Calculations on Cu$_2$Se$_3$Si (Imm2) with hybrid DFT (HSE06) yield a total magnetic moment per atom of 0.00 μB/atom.

With DFT (r2SCAN), we obtain for Cu$_8$I$_8$Ir$_4$Te$_7$ (P3m1) an E$_f$ of -0.15 eV atom⁻¹.

When SrTiO3 (I4/mcm) is measured, the band gap is 3.26 eV (perovskite, single crystal, 3 K, optical absorption). When SrTiO3 (perovskite, Pm-3m) is measured, the density is 5.12 g/cm³ (from unit-cell volume). With hybrid DFT (HSE06), we obtain for antiferrodistortive STO a calculated lowest direct bandgap of 3.40 eV, a density ρ of 5.16 g/cm^3 and an E$_{hull}$ (compound itself excluded from the hull) of -35 meV atom⁻¹.

Calculations on the rhenium ruthenium aluminum silicide ReRuAlSi$_2$ (I4mm) (temperature: 1200) with PET-MAD, by classical dynamics at 300 K yield a coefficient of linear thermal expansion (CLTE) at room temperature from MD simulations using a universal machine-learning potential of 8.4 ppm/K.

With DFT (r2SCAN), we obtain for Nd12ScMg45 (R3m) a volume per atom of 25.9 Å³ per atom.

With r2SCAN+rVV10, we obtain for the gallium aluminum antimonide GaAl$_2$Sb$_3$ (Pmn2$_1$) a bulk modulus of 57 GPa.

With DFT-PBEsol, we obtain for MgSeO3·3H2O (P213) a volume per atom of 9.9 Å³ per atom.

Calculations on the palladium aluminum germanide Pd$_3$Al$_4$Ge (R$\bar{3}$m) with DFT (r2SCAN) yield an E$_f$ of -0.57 eV atom⁻¹.

Calculations on the Ti-Mn-Cu-Cd compound Ti$_6$MnCu$_4$Cd$_2$ (I4/mmm) with DFT (r2SCAN) yield a shear elastic modulus of 61 GPa and an E of 158 GPa.

Calculations on Ti2Ga3N (P-3m1) with r2SCAN+rVV10 yield a density ρ of 6.27 g/cm^3, an E$_{hull}$ (compound itself excluded from the hull) of 96 meV atom⁻¹, an energy of cohesion of 4.81 eV atom⁻¹ and a D(E$_F$) of 0.30 per eV per atom.

Calculations on Cd$_8$Hg$_4$Mg$_3$S$_{16}$Tl (P$\bar{4}$2m) with HSEsol yield a volume per atom of 24.6 Å³ per atom.

Calculations on GaO$_6$ScTiZn (P$\bar{1}$) with DFT (r2SCAN) yield a calculated bandgap energy of 3.36 eV.

With r2SCAN+rVV10, we obtain for AlGe2Se (P-3m1) a volume per atom of 23.9 Å³ per atom.

With DFT (r2SCAN), we obtain for the Ti-Co-Al compound Ti$_{12}$Co$_{14}$Al$_{33}$ (R$\bar{3}$m) a shear elastic modulus of 93 GPa and an E of 231 GPa.

With hybrid DFT (HSE06), we obtain for Ba$_2$HLuO$_3$ (P4/nmm) a calculated lowest direct bandgap of 4.71 eV and a calculated band gap with SOC of 4.63 eV.

Calculations on the (20-1) surface of Au5Zn (C2/m) with DFT (r2SCAN) yield a surface energy γ of 0.91 J/m².

With DFT (r2SCAN), we obtain for the Li-Ba-Zn compound Li$_4$BaZn (Pmma) (no spin) an E$_f$ of -0.03 eV atom⁻¹.

Calculations on the (101) surface of Ni3Os2Al6 (Immm) (no spin) with DFT (r2SCAN) yield a WF of 4.33 eV.

Calculations on AlFO$_4$Sr$_3$ (P4/nmm) with r2SCAN+rVV10 yield a total magnetic moment per atom of 0.00 μB/atom.

With r2SCAN+rVV10, we obtain for the Cs-Pt-Sn compound Cs$_4$PtSn$_9$ (P2/c) a density ρ of 4.80 g/cm^3, an E$_{hull}$ (compound itself excluded from the hull) of 45 meV atom⁻¹ and an energy of cohesion of 3.22 eV atom⁻¹.

With DFT (r2SCAN), we obtain for the (01-12) surface of LuHf2Re6 (R-3m) a surface energy γ of 2.95 J/m².

Calculations on S$_5$TeW$_3$ (C2/m) with DFT (r2SCAN) yield a volume per atom of 20.7 Å³ per atom.

With r2SCAN+U, we obtain for the manganese oxide Mn$_{15}$O$_{16}$ (P4/mmm) (remark: the magnetic order is undecided) a largest atom-resolved magnetic moment of 4.24 μB and a saturation magnetisation μ_0M_s of 0.10 T.

With DFT (r2SCAN), we obtain for Co5Ni2Sn6Sb (P6/mmm) (no spin) an E$_f$ of 0.01 eV atom⁻¹.

With r2SCAN+rVV10, we obtain for the (021) surface of Si2Te2SeS (C2) a surface energy γ of 0.60 J/m².

With r2SCAN+rVV10, we obtain for the lithium scandium oxide Li$_3$ScO$_3$ (R$\bar{3}$) a density ρ of 2.85 g/cm^3, an E$_{hull}$ (compound itself excluded from the hull) of 50 meV atom⁻¹ and an energy of cohesion of 5.21 eV atom⁻¹.

With DFT (r2SCAN), we obtain for the scandium bismuth oxide Sc$_4$Bi$_2$O (I4/mmm) a total magnetic moment per atom of 0.00 μB/atom.

With hybrid DFT (HSE06), we obtain for the magnesium zinc oxide Mg$_3$ZnO$_4$ (I4/mmm) (carriers: holes) a HSE06 hole effective mass along the lightest direction of 0.55 mₑ, an assured hole density-of-states effective mass (HSE06) of 2.66 mₑ, a valence-band N$_v$*K* at the HSE06 level of 7.3, an assured hole Fermi surface complexity factor (HSE06) of 6.0 and a minimum vertical separation between the two highest valence bands near the VBM (HSE06) of 0.74 eV.

Calculations on the magnesium hafnium tungsten oxide MgHfW$_3$O$_{12}$ (P2$_1$3) with DFT (r2SCAN) yield a calculated bandgap energy of 4.62 eV.

With a learned potential, on slabs that it relaxed and DFT didn't, we obtain for barium molybdate (Ia$\bar{3}$d) a Wulff-averaged surface energy from slabs optimized by a machine learning interatomic potential without DFT relaxation of 0.56 J/m², a Wulff area fraction of the main facet family from slabs relaxed with a machine-learning potential but not with DFT of 83 %, an equilibrium crystal shape (ECS) flatness (slabs relaxed by ML potential, not DFT) of 1, an equilibrium morphology elongation (slabs optimised with an ML potential, not with DFT) of 1 and a sphericity Ψ of the Wulff construction from slabs optimized with a machine-learned interatomic potential and not with DFT of 0.93.

Calculations on the ruthenium tantalum germanide Ru$_2$TaGe (I4/mmm) with DFT (r2SCAN) yield a bulk modulus of 261 GPa.

With DFT (r2SCAN), we obtain for As$_5$BaSc$_8$Se$_5$ (P2/m) a density ρ of 4.69 g/cm^3, an E$_{hull}$ (compound itself excluded from the hull) of 27 meV atom⁻¹, an energy of cohesion of 5.04 eV atom⁻¹ and a D(E$_F$) of 0.13 per eV per atom.